DFT results

TiNb7 (P2/m) (on the lattice of TiMo7) was studied in DFT-r2SCAN, where its average DOS within approximately ±0.2 eV of the Fermi level equals 1.238 states/eV per atom.

Within optB86b-vdW, rhombohedral MoSTe (R3m, no. 160) is found to have an atomic volume of 21.0 Å^3/atom.

Within DFT-PBEsol, B2 AgMg is found to have a heat of formation of -0.25 eV atom⁻¹. Experimentally, AgMg (Pm-3m) has a formation enthalpy of -37 kJ/mol.

BiO2 (I41/amd) was studied in DFT (LDA), where its average DOS within approximately ±0.4 eV of the Fermi level equals 0.309 states/eV per atom.

Within MACE-MPA-0 (machine-learned potential), scheelite-type KTcO4 (I41/a) (at 9 GPa) is found to have an atomic volume of 14.5 Å^3/atom. Experimentally, KTcO4 (I41/a) at ambient pressure has a volume of 16.99 Å³/atom (diffraction).

Within DFT-r2SCAN, orthorhombic nickel monosilicide (Pmmn, no. 59) is found to have a heat of formation of -0.41 eV atom⁻¹. In the lab, NiSi (Pnma) shows a formation enthalpy of -86.1 kJ/mol (298 K).

Within DFT-r2SCAN, monoclinic V₃NbO₈ (Cm, no. 8) is found to have an atomic volume of 12.0 Å^3/atom.

rhombohedral PdCoSi₄ (R3̄m, no. 166) (-2% uniaxial strain along [0001]) was studied in DFT-PBEsol, where its atomic volume equals 14.0 Å^3/atom.

Within PET-OMat-S (machine-learned potential), Cd5S3Se2 (I-4m2) is found to have a Hill-averaged shear modulus GH of 16.85 GPa, a VRH-averaged elastic modulus E of 45.41 GPa, a C11 of 77.37 GPa, a C12 of 28.44 GPa, a C13 of 43.12 GPa and a C33 of 62.22 GPa.

Within DFT-PBE, tetragonal Cu₂BaO₂ (I4₁/amd, no. 141) (-3% biaxial strain in the (100) plane) is found to have an atomic volume of 16.6 Å^3/atom. Experiment gives unstrained Cu2BaO2 (I41/amd) a volume of 16.48 Å³/atom (diffraction).

Within vdW-DF2, tetragonal SnMgO₂ (P4mm, no. 99) is found to have a heat of formation of -2.03 eV atom⁻¹.

Sc2YAlN4 (Cm) was studied in DFT-PBEsol, where its average distance from the Y site to its 6 nearest neighbors equals 2.339 Å.